Simulation summary

CuTlSe2 in I-42d, +1.5% biaxial strain in the (001) plane by PBE+D3(BJ) → volume 26.2 Å³/atom; vs lab value: unstrained CuTlSe2 (I-42d): volume = 24.81 Å³/atom (diffraction)
LiCuSb (lithium copper antimonide) in P63mc by PET-OMAD-S (machine-learned potential) → volume 17.4 Å³/atom
CaCuNiP2 (calcium copper nickel phosphide) in I-4m2 by MACE-MPA-0 (machine-learned potential) → volume 15.0 Å³/atom
C1 Si1 Ta1 V1 in R3m by GGA-PBE → volume 13.0 Å³/atom